Calculated properties

We ran PET-OMat-S (machine-learned potential) on TaSbV2O10 (Amm2) (remark: without LO-TO splitting) and found that its highest zone-center phonon is 966 cm-1.
We ran BEEF-vdW on SrCuGe (P63/mmc) (remark: without LO-TO splitting) and found that its highest zone-center phonon is 206 cm-1.
When α′-Ag3In ([001]–[110] shear strain: +1.12%) is calculated with PET-MAD-S 1.6 (machine-learned potential) (remark: without LO-TO splitting), the highest zone-center phonon is 145 cm-1.
We ran DFT (r2SCAN) on Cu4Zn2Sn2Se7S (P1) (at 3 GPa) (remark: without LO-TO splitting) and found that its highest zone-center phonon is 327 cm-1.
When VTa2W3 (P4/mmm) is calculated with PET-MAD-S 1.6 (machine-learned potential) (remark: without LO-TO splitting), the highest zone-center phonon is 275 cm-1.
We ran DFT-PBEsol on Ag4Au4Ge (I4/mmm) (remark: without LO-TO splitting) and found that its highest zone-center phonon is 152 cm-1.
When Ca2AuN (R-3m) is calculated with PET-OMat-S (machine-learned potential) (remark: without LO-TO splitting), the highest zone-center phonon is 392 cm-1.
We ran PET-MAD-S 1.6 (machine-learned potential) on Nb2HfC3 (Immm) (remark: without LO-TO splitting) and found that its highest zone-center phonon is 628 cm-1.
When Cd2Sn2P3Sb (C2) is calculated with PET-OMat-S (machine-learned potential) (remark: without LO-TO splitting), the highest zone-center phonon is 309 cm-1.
We ran DFT (r2SCAN) on BNbO4 (I41/amd) (remark: without LO-TO splitting) and found that its highest zone-center phonon is 985 cm-1.
When wurtzite SiC ([11-20]–[1-100] shear strain: +1.2%) is calculated with Tersoff (force field) (remark: without LO-TO splitting), the highest zone-center phonon is 1000 cm-1. Measurements on unstrained SiC (3-layer polytype, F-43m) find a highest zone-centre phonon of 795 cm⁻¹ (Raman).
When Rh2ZnIn (P4/mmm) is calculated with vdW-DF2 (remark: without LO-TO splitting), the highest zone-center phonon is 171 cm-1.
When LaYPd2 (Fm-3m) is calculated with PET-OMat-S (machine-learned potential) (remark: without LO-TO splitting), the highest zone-center phonon is 131 cm-1.
When RbSrCO3F (P-6m2) is calculated with DFT (r2SCAN) (remark: without LO-TO splitting), the highest zone-center phonon is 1445 cm-1.
When TiN2O6F2 (P-3) is calculated with HSE06+D3 (remark: without LO-TO splitting), the highest zone-center phonon is 1098 cm-1.
We ran rVV10 on HgNO2 (P21/c) (P = 1.5 GPa) (remark: without LO-TO splitting) and found that its highest zone-center phonon is 1299 cm-1.
We ran DFT-PBEsol on CsHF (C2/m) (P = 3 GPa) (remark: without LO-TO splitting) and found that its highest zone-center phonon is 3937 cm-1.
When AgSbF6 (R-3) (P = 3 GPa) is calculated with DFT (r2SCAN) (remark: without LO-TO splitting), the highest zone-center phonon is 645 cm-1.
We ran DFT-PBEsol on kesterite Cu2ZnSnSe4 (-2% [001] uniaxial strain) (remark: without LO-TO splitting) and found that its highest zone-center phonon is 222 cm-1. As measured, unstrained Cu2ZnSnSe4 (I-4) has a highest zone-centre phonon of 236 cm⁻¹ (powder, Raman).
We ran DFT-PBEsol on L12 TaRh3 ([110]–[001] shear strain: +4.5%) (remark: without LO-TO splitting) and found that its highest zone-center phonon is 253 cm-1.
When InAl4P4Sb (R3m) is calculated with DFT-PBEsol (remark: without LO-TO splitting), the highest zone-center phonon is 454 cm-1.
When Cd5MgS4Se2 (P-3m1) is calculated with PET-OMAD-S (machine-learned potential) (remark: without LO-TO splitting), the highest zone-center phonon is 300 cm-1.
When V3Rh2Pt (P4/mmm) is calculated with hybrid DFT (HSE06) (remark: without LO-TO splitting), the highest zone-center phonon is 289 cm-1.
We ran PET-OMAD-S (machine-learned potential) on SiGe7 (P-4m2) (-2% [110] uniaxial strain) (remark: without LO-TO splitting) and found that its highest zone-center phonon is 385 cm-1.
We ran r2SCAN+D3(BJ) on Re3S5Se (P3m1) (remark: without LO-TO splitting) and found that its highest zone-center phonon is 395 cm-1.
We ran MACE-MPA-0 (machine-learned potential) on Ag2Ga2SeSTe2 (C2) (remark: without LO-TO splitting) and found that its highest zone-center phonon is 280 cm-1.
We ran DFT (r2SCAN) on Al2ZrO5 (Cmcm) (remark: without LO-TO splitting) and found that its highest zone-center phonon is 857 cm-1.
We ran hybrid DFT (HSE06) on Mg3CdHg2Te6 (C2/m) (remark: without LO-TO splitting) and found that its highest zone-center phonon is 234 cm-1.
When Ge3Si2 (R-3m) (under biaxial strain of +3% in the (0001) plane) is calculated with Tersoff (force field) (remark: without LO-TO splitting), the highest zone-center phonon is 459 cm-1.
We ran DFT-PBEsol on WC-type MoN (P-6m2) (remark: without LO-TO splitting) and found that its highest zone-center phonon is 512 cm-1.
When CsNO2 (Imm2) is calculated with DFT-PBEsol (remark: without LO-TO splitting), the highest zone-center phonon is 1321 cm-1.
When CsK2Tl2H5 (C2/m) is calculated with DFT-PBEsol (remark: without LO-TO splitting), the highest zone-center phonon is 774 cm-1.